DFT results

When BaCu₂O₂ (space group I4₁/amd, no. 141) is calculated with HSE06 hybrid DFT, the volume is 16.6 Å³ per atom. In the lab, it shows a volume of 16.48 Å³/atom (diffraction).
We ran r2SCAN+rVV10 on strontium triarsenide (space group C2/m, no. 12) and found that its volume is 25.0 Å³ per atom.
When KTl₄AgS₃ (space group Cm, no. 8) is calculated with r2SCAN+rVV10, the volume is 28.7 Å³ per atom.
We ran r2SCAN meta-GGA on KBaPdAs (space group Pnma, no. 62) and found that its volume is 28.2 Å³ per atom.